Simulation summary

hybrid DFT (HSE06) run on Pd4InSb3 (010) surface (Imm2), 5.6 Å film (remark: doubtful: it includes the strain energy of another functional's geometry) finished: surface energy σ = 1.08 J/m²
r2SCAN+rVV10 run on BiAgPdNi5 (Amm2) finished: computed VBM–CBM gap = 0.00 eV
evGW0@r2SCAN run on α-V2O5 (Pmmn) finished: computed largest energy gap near the Fermi level = 4.000 eV, computed electronic gap between occupied and empty levels = 4.000 eV [lab value: optical gap 2.47 eV (orthorhombic alpha-V2O5, powder, UV-Vis absorption)]
DFT (r2SCAN) run on CrNiP (Pnma), (010) surface, 5.2 Å film (remark: not the ground state; doubtful) finished: workfunction = 4.64 eV
AM05 run on ordered Hf0.5Ti0.5Ge2 (010) surface (Amm2), 7.4 Å film finished: DOS within ~0.2 eV of EF = 0.701 states/eV per atom
DFT (r2SCAN) run on Ir2LaB2C (100) surface (I4/mmm), 5.8 Å film finished: workfunction = 4.17 eV
DFT (r2SCAN) run on BiInTe2 (11-20) surface (R-3m), 6.7 Å film finished: average nearest-neighbor distance ⟨dNN⟩ = 3.104 Å, geometric slab thickness excluding atomic radii = 4.486 Å, minimum atomic pair distance r_min = 3.022 Å
hybrid DFT (HSE06) run on KCsS (100) surface (P4/nmm), 12.6 Å film finished: average nearest-neighbor distance ⟨dNN⟩ = 3.170 Å, geometric slab thickness excluding atomic radii = 11.22 Å, minimum atomic pair distance r_min = 2.978 Å
DFT (PBEsol) run on Ni5PdC2 (C2) finished: average volume per atom = 10.1 Å³/atom
DFT (PBEsol) run on TaIr (Pmma), (100) surface, 6.9 Å film finished: DOS within ~0.2 eV of EF = 1.189 states/eV per atom
MACE-MPA-0 (machine-learned potential) run on BaMgAg (P4/nmm), neutral Mg vacancy, 24-atom cell, from the pure elements finished: ΔEf = 0.85 eV
DFT (r2SCAN) run on AgMg5CaSr (Pm) finished: DOS within ~0.4 eV of EF = 0.504 states/eV per atom
HISS+SOC run on Ag4Sr (100) surface (I4/mmm), 6.4 Å film (remark: doubtful) finished: DOS within ~0.2 eV of EF = 0.310 states/eV per atom
DFT (PBEsol) run on rock-salt HgS (Fm-3m) finished: 589 nm reflectivity = 38.36 %, index of refraction at 589 nm = 4.129, index of refraction at 193 nm = 1.133, k at 193 nm = 1.476 [lab value: HgS (P3121): refractive index 3.058 (at 589 nm, average of principal indices)]
r2SCANh run on Mg2ZnSb2 (P3m1) (remark: doubtful) finished: computed largest energy gap near the Fermi level = 0.554 eV, computed electronic gap between occupied and empty levels = 0.554 eV
PBEsol+SOC run on Co2Fe2Ge, film, in (0001) orientation,, about 12 Å thick (on the ordered crystal's own axes) finished: DOS within ~0.2 eV of EF = 0.625 states/eV per atom, maximum spin magnetic moment on a single atom = 2.864 μB, magnitude of the largest atomic orbital magnetic moment = 0.060 μB
DFT (PBEsol) run on Zn2Cd4SeS3Te2 (Cm) finished: ΔEf = -0.47 eV per atom
MACE-MPA-0 (machine-learned potential) run on GeSeTe (P21/m) (remark: doubtful: it includes the strain energy of another functional's geometry) finished: ΔEf = -0.08 eV per atom
DFT (PBEsol) run on Nb4Ba3KO12 (P4/mmm), neutral Nb_i defect, 40-atom cell, from the pure elements finished: ΔEf = 6.21 eV
DFT-LDA run on SrRbCl3 (001) surface (Pnma), 15.2 Å film (remark: doubtful: it includes the strain energy of another functional's geometry) finished: surface energy σ = 0.33 J/m²
SCAN+rVV10 run on Sn3Sr5 (Fmmm), Sb_Sn defect (8-fold site), 1 in 12 (remark: doubtful) finished: total spin magnetic moment of the cell = 0.257 μB, maximum spin magnetic moment on a single atom = 0.029 μB
DFT (r2SCAN) run on CuHfGe2 (101) surface (P4/nmm), 6.9 Å film finished: average nearest-neighbor distance ⟨dNN⟩ = 2.537 Å, geometric slab thickness excluding atomic radii = 6.421 Å, minimum atomic pair distance r_min = 2.350 Å
N12 run on AlZn2CuS4 (I-42m) finished: computed largest energy gap near the Fermi level = 2.081 eV, computed electronic gap between occupied and empty levels = 2.081 eV
BLYP run on Sn2RhHf6 (P-62m), neutral V_Sn defect, 27-atom cell finished: DOS within ~0.4 eV of EF = 0.933 states/eV per atom